| compound | space group | theory | volume per atom [Å^3/atom] | measured |
|---|---|---|---|---|
| cubic Laves phase ZrMo<sub>2</sub> | - | PBE | 18 | volume 18.36 Å³/atom (diffraction) |
| delafossite CuAlO<sub>2</sub> | R-3m | r2SCAN0 | 10 | volume 10.04 Å³/atom (diffraction) |
| trigonal Te | P3<sub>1</sub>21 | HSE06 | 36 | volume 34.00 Å³/atom (diffraction) |
| Magnéli phase Ti<sub>4</sub>O<sub>7</sub> | - | HSE06+D3 | 10 | volume 10.57 Å³/atom (diffraction) |
| Na<sub>2</sub>Zn<sub>3</sub>(SeO<sub>3</sub>)<sub>4</sub> | C2/c | PBE0 | 15 | volume 14.16 Å³/atom (293 K, diffraction) |
| LaAu | Pnma | r2SCAN+D3 | 27 | - |
| antifluorite Na<sub>2</sub>S | - | PBE+D3 | 22 | volume 23.39 Å³/atom (diffraction) |
| A15 Nb3Al | Pm-3n | AM05 | 17 | - |
| cubic La2O3 | Ia-3 | rev-vdW-DF2 | 18 | volume 18.62 Å³/atom (diffraction) |
| CuSiO<sub>3</sub>·H<sub>2</sub>O | R-3 | HSE06 | 10 | volume 9.92 Å³/atom (diffraction) |
| senarmontite (Sb<sub>2</sub>O<sub>3</sub>) | - | BEEF-vdW | 20 | volume 17.34 Å³/atom (diffraction) |
| La2O2Te | I4/mmm | vdW-DF3-opt2 | 22 | volume 22.26 Å³/atom (diffraction) |
| NaCl-type InTe | - | LDA | 28 | volume 29.22 Å³/atom (diffraction) |
| CoNb<sub>2</sub>O<sub>6</sub> | Pbcn | revPBE | 12 | volume 11.32 Å³/atom (diffraction) |
| corundum-type Mg<sub>4</sub>Nb<sub>2</sub>O<sub>9</sub> | - | PBE | 11 | volume 10.79 Å³/atom (diffraction) |
| LiCrGe<sub>2</sub>O<sub>6</sub> pyroxene | - | r²SCAN | 11 | volume 10.79 Å³/atom (295 K, diffraction) |
| NbI5 | P-1 | PBEsol | 37 | volume 37.95 Å³/atom (diffraction) |
| otavite (CdCO<sub>3</sub>) | R-3c | PBEsol, at 300 K with vibrations, on the crystal relaxed again in that | 12 | volume 11.39 Å³/atom (diffraction) |
| ilmenite NiTiO<sub>3</sub> | - | PBE | 10 | volume 10.11 Å³/atom (diffraction) |
| Pt2Al3 | P-3m1 | r²SCAN | 16 | - |
| L12 LuPd<sub>3</sub> | - | vdW-DF2 | 19 | volume 16.43 Å³/atom (diffraction) |
| Co<sub>3</sub>Al<sub>2</sub>Si<sub>3</sub>O<sub>12</sub> | Ia-3d | r2SCAN0 | 9 | volume 9.41 Å³/atom (diffraction) |
| CeRhAs | Pnma | vdW-DF-cx | 19 | volume 19.92 Å³/atom (diffraction) |
| wurtzite CdSe | P6<sub>3</sub>mc | HSE06 | 29 | volume 28.05 Å³/atom (diffraction) |
| A15 Nb<sub>3</sub>Ir | - | RPBE | 17 | volume 16.92 Å³/atom (diffraction) |
| Si | - | vdW-DF2 | 21 | volume 20.02 Å³/atom (diffraction) |
| CdCl2-type MnCl<sub>2</sub> | - | HSE06 | 26 | - |
| RbFeMo<sub>2</sub>O<sub>8</sub> | P-3m1 | PBE | 19 | - |
| FeV<sub>2</sub>O<sub>4</sub> | Fd-3m | optB86b-vdW | 10 | volume 10.79 Å³/atom (diffraction) |
| BaSO<sub>4</sub> | Pnma | revPBE | 16 | volume 14.44 Å³/atom (diffraction) |
| AlB2-type MgB2 | P6/mmm | r2SCAN0 | 9 | volume 9.68 Å³/atom (diffraction) |
| alpha-CoI2 | P-3m1 | LAK | 34 | - |